| formula | symmetry | case | method | remark | volume [Å³ per atom] | observed |
|---|---|---|---|---|---|---|
| Zr2InN | P63/mmc | - | PBEsol | - | 17.0 | - |
| Mg<sub>5</sub>S<sub>4</sub>Te | R3m | - | PET-MAD-S 1.6 (machine-learned potential) | - | 24.6 | - |
| HfTiSn<sub>3</sub>S<sub>5</sub>Se<sub>5</sub> | P3m1 | -2.25% equibiaxial strain in (0001) | PBE+D3(BJ) | - | 22.3 | - |
| CsRbCu<sub>2</sub>Hf<sub>2</sub>N<sub>4</sub> | I-42m | +0.5% equibiaxial strain in (001) | optB88-vdW | - | 19.3 | - |
| Ga<sub>3</sub>Al<sub>2</sub>NSb<sub>4</sub> | Imm2 | - | PBEsol | - | 24.1 | - |
| Cd<sub>4</sub>S<sub>3</sub>Se | Pm | - | r²SCAN | - | 26.3 | - |
| SrCaTi2O6 | P4/mmm | - | PBEsol | - | 11.6 | - |
| MoNbN<sub>2</sub> | P4/mmm | - | MACE-MPA-0 (machine-learned potential) | - | 10.8 | - |
| RbPbI<sub>2</sub>Br | Pmmm | - | PBEsol+D3(BJ) | - | 40.6 | - |
| Na4FeO3 | Cc | +2% uniaxial strain along [001] | PBEsol | - | 15.0 | unstrained Na4FeO3 (Cc): volume = 14.99 Å³/atom (diffraction) |
| SiO2 | Ima2 | - | revPBE+D3 | doubtful: it relaxed to a cell whose proportions differ from the given one's by over 8% | 16.7 | SiO2 (P3221): volume = 12.55 Å³/atom (diffraction) |
| InAlO<sub>3</sub> | R3m | - | AM05 | - | 11.1 | - |
| RuCo2Cu | Imm2 | - | PBEsol | - | 11.4 | - |
| Hf<sub>5</sub>GaSn<sub>3</sub> | P6<sub>3</sub>/mcm | ε_[1-100] = -1.5%, uniaxial | PBEsol | - | 20.0 | - |
| CoVSi<sub>4</sub> | R-3m | - | PBEsol | - | 13.6 | - |
| InGaPAs | I212121 | -1.5% uniaxial strain along [010] | SevenNet-0 (machine-learned potential) | - | 24.7 | - |
| Pb<sub>3</sub>ZrTi<sub>2</sub>O<sub>9</sub> | Cmmm | at a pressure of 7.5 GPa | r²SCAN | - | 12.5 | - |
| NiCuAl<sub>2</sub> | P2/m | -0.5% equibiaxial strain in (001) | PBEsol | - | 12.6 | - |
| Cd<sub>8</sub>SSe<sub>4</sub>Te<sub>3</sub> | P3m1 | +1% equibiaxial strain in (0001) | PBE | - | 32.0 | - |
| Bi<sub>4</sub>S<sub>3</sub>Te<sub>3</sub> | R3m | - | PBE+D3(BJ) | - | 29.2 | - |
| Pb<sub>2</sub>ZrTiO<sub>6</sub> | Amm2 | - | PBE | - | 14.2 | - |
| Zn4SSe2Te | Pm | - | Stillinger-Weber (force field) | - | 23.5 | - |
| NbWO<sub>5</sub> | I4mm | - | PBE | - | 18.7 | - |
| ZrTiO<sub>4</sub> | Pc | ε_[100] = +1.5%, uniaxial | PET-MAD-S 1.6+D3(BJ) (machine-learned potential) | - | 10.9 | - |